DFT results

formula & space group & system & lab value & method & remark & result \\
\hline
La₃NTe₃ & Pnma & (010)-oriented surface & - & r²SCAN+rVV10 & - & E_surf 0.5 J m-2 \\
ordered In₀.₅Ga₀.₅As & Pmc2₁ & (120)-oriented surface & - & r2SCAN meta-GGA & - & E_surf 0.5 J m-2 \\
Sn₂Rb₂O₃ & I2₁3 & - & - & HSE06 hybrid DFT & - & calculated minimum direct band gap 2.07 eV; calculated band gap in the presence of spin-orbit coupling 1.94 eV \\
Y3AlThGe3O14 & R-3m & - & - & r2SCAN meta-GGA & - & crystal density 6.44 g/cm3; E_hull (compound itself excluded from the hull) 81 meV atom⁻¹; crystal binding energy relative to isolated atoms 6.35 eV atom⁻¹ \\
Y2BiO2 & Amm2 & (102) surface & - & r2SCAN meta-GGA & - & non-dissociative H₂ adsorption energy with the r2SCAN functional -0.11 eV \\
Nb₃MnO₆ & P6₃22 & - & - & r2SCAN meta-GGA & - & crystal density 5.87 g/cm3; E_hull (compound itself excluded from the hull) 52 meV atom⁻¹; density of states at the Fermi energy 0.32 per eV per atom \\
Cd₂GeTe₄ & P4̄2m & (001)-oriented surface & - & r²SCAN+rVV10 & - & E_surf 0.4 J m-2 \\
Al₂Lu₂S₂F₇ & I4/mmm & (110)-oriented surface & - & r2SCAN meta-GGA & - & E_surf 0.7 J m-2 \\
Ca2TiO4 & I4/mmm & (110) surface & - & r²SCAN+rVV10 & may be polar & E_surf 2.9 J m-2 \\
Sn₃Cu₃Co₄Hf₄Sc₃Sb₄ & Imm2 & (010)-oriented surface, non-spin-polarized & - & r2SCAN meta-GGA & may be polar & E_surf 1.6 J m-2 \\
SnIrI5 & P21 & In on Sn's site & - & r²SCAN+rVV10, against HSE06's band edges & relaxed again to a volume 8% smaller than its try's & acceptor level above the VBM 0.83 eV; distance of the deepest charge transition level from the closer band edge 0.83 eV; photon energy at the acceptor emission maximum 1.43 eV; classical barrier for nonradiative carrier capture 6.07 eV \\
AuNb₂C & P6₃/mmc & (0001)-oriented surface & - & r2SCAN meta-GGA & - & non-dissociative H₂O adsorption energy with the r2SCAN functional -0.76 eV \\
AgZn6AlTe2S6 & Fmm2 & - & - & r2SCAN meta-GGA & - & mean atomic volume 22 Å3/atom \\
PbSc & I4₁/amd & - & - & r2SCAN meta-GGA & - & ΔEf -0.5 eV atom⁻¹ \\
InW₂Ta & P4/nmm & - & - & r²SCAN+rVV10 & - & mean atomic volume 18 Å3/atom \\
ZnYCaSbTe₂ & R3̄m & (0001)-oriented surface & - & r2SCAN meta-GGA & - & ionisation energy 5.8 eV \\
GaMgCsTe₃ & Cmcm & - & - & HSE06+D3 & - & net magnetization 0.0 μ_B/atom \\
SnBa₃O & Imma & - & SnBa3O (Pm-3m): volume = 32.34 Å³/atom (diffraction) & r²SCAN+rVV10 & - & mean atomic volume 32 Å3/atom \\
Na2Mo4O13 & P-1 & - & - & r2SCAN meta-GGA & - & ΔEf -2.1 eV atom⁻¹ \\
Zn₂V₄C₃ & P3̄m1 & - & - & r2SCAN meta-GGA & - & net magnetization 0.0 μ_B/atom \\
NiAl2O & P-4m2 & - & - & r2SCAN meta-GGA & - & ΔEf -1.5 eV atom⁻¹ \\
Rh₃Ni₁₃Mg₆Si₇ & R3m & neutral Rh vacancy (V_Rh) & - & r2SCAN meta-GGA & - & change in total cell magnetization due to one vacancy 0.00 μ_B \\
Sr₂PtO₂H₂S₂ & C2/m & - & - & r2SCAN meta-GGA & - & crystal density 4.86 g/cm3; E_hull (compound itself excluded from the hull) 78 meV atom⁻¹; crystal binding energy relative to isolated atoms 4.52 eV atom⁻¹ \\
BiTlS₂ & R3̄m & - & volume = 26.59 Å³/atom (295 K, diffraction) & r²SCAN+rVV10 & - & mean atomic volume 27 Å3/atom \\